Nb2VMn in Fm-3m
functional: HSEsol
remark: doubtful: a missing or small moment may come from starting with too little spin, or none; without LO-TO splitting
highest-frequency Γ mode without LO–TO splitting: 286 cm-1

CoRuPd4Al6 in I4/mmm
functional: HSE06
formation enthalpy: -0.93 eV atom⁻¹

Ti2CuIn in P4/mmm
functional: PET-OMat-S (machine-learned potential)
remark: without LO-TO splitting
highest-frequency Γ mode without LO–TO splitting: 262 cm-1

C15 ScNi2
functional: mBEEF
volume per atom: 13.4 Å^3/atom
observed: volume 13.84 Å³/atom (diffraction)

RbCaAt3 in P63/mmc
functional: AM05+SOC
formation enthalpy: -1.21 eV atom⁻¹

La3YO4F4 in I4mm
functional: SCAN+rVV10
calculated bandgap energy: 4.85 eV

CdO in Fm-3m, -0.8% biaxial strain in the (001) plane
functional: PET-OMAD-S (machine-learned potential)
lowest optical phonon frequency at Γ (imaginary shown as negative): 240.1 cm-1

ordered Sn0.5Ge0.25Si0.25 in R3m, -3% (0001) biaxial strain
functional: r2SCAN
volume per atom: 26.6 Å^3/atom

GaAl2BSb4 in P3m1
functional: r2SCAN
remark: without LO-TO splitting
highest-frequency Γ mode without LO–TO splitting: 540 cm-1

Sn3SSe5 in R3, +3.6% shear deformation between [1-100] and [11-20]
functional: GW (G0W0 from HSE06)
calculated Eg (direct): 1.651 eV
observed: unstrained Sn3SSe5 (alloy, P-3m1): optical gap 1.41 eV (300 K, piezoreflectance)

GaB2N2P in I-4m2, -0.5% biaxial strain in the (110) plane
functional: HSE06
calculated bandgap energy: 1.88 eV

Ag2CdSiSe4 in I-42m
functional: PBEsol
remark: doubtful
harmonic mean of the directional hole effective masses: 0.668 m_0

TiAl in Cm
functional: LDA
remark: doubtful: it includes the strain energy of another functional's geometry
formation enthalpy: -0.31 eV atom⁻¹
observed: TiAl (P4/mmm): formation enthalpy -72.7 kJ/mol

SnGe2SiO8 in P-4
functional: r²SCAN+D3(BJ)-ATM
remark: without LO-TO splitting
highest-frequency Γ mode without LO–TO splitting: 1019 cm-1

IrGe in P6_3/mmc
functional: PBEsol
DOS within ~0.4 eV of EF: 0.381 states/eV per atom
highest zone-center phonon frequency of the computed cell: 229.1 cm-1

ordered CdSnS1.5Se0.5 in Cm
functional: r2SCAN
volume per atom: 23.2 Å^3/atom

AgSc2AsSe2 in I-4m2
functional: r²SCAN+rVV10+SOC
volume per atom: 27.4 Å^3/atom

As3AlN4 in R3m
functional: r2SCAN
crystal density: 3.952 g/cm³
mean NN distance: 1.921 angstrom
lattice constant a: 3.016 angstrom
lattice parameter c: 49.26 angstrom
average nearest-neighbor distance at the 4-coordinate As site: 2.236 angstrom

AlSc3Ru2 in P4/mmm
functional: r2SCAN
DOS within ~0.2 eV of EF: 0.468 states/eV per atom
directionally averaged bare plasma frequency: 5.026 eV
intraband plasma frequency ωp (E ∥ ab): 5.506 eV
unscreened plasma frequency along c: 3.893 eV
orientationally averaged ρλ figure of merit: 12.16 10⁻¹⁶ Ω m²
in-plane ρλ product: 10.24 10⁻¹⁶ Ω m²

Mg2PdH4 in I4/mmm
functional: LAK
DOS within ~0.2 eV of EF: 0.100 states/eV per atom

zincblende MgSe, -1.2% (111) biaxial strain
functional: PBEsol
volume per atom: 25.8 Å^3/atom

FrCsAgInCl6 in F-43m
functional: r2SCAN
highest zone-center phonon frequency of the computed cell: 278.6 cm-1
mixing enthalpy with respect to Fm-3m Fr2AgInCl6 and Fm-3m Cs2AgInCl6: 0.235 meV per atom

InGaAsSb in Pmn21
functional: r2SCAN
volume per atom: 28.5 Å^3/atom

ZrNi2Si2 in I4/mmm, +0.75% axial strain in the [001] direction
functional: PBEsol
ab-plane electron-phonon resistivity at room temperature: 15.49 micro-ohm cm
c-axis electron-phonon resistivity at room temperature: 8.606 micro-ohm cm
dimensionless electron–phonon coupling λel-ph: 0.275
average distance an electron travels between collisions at room temperature: 8.693 nm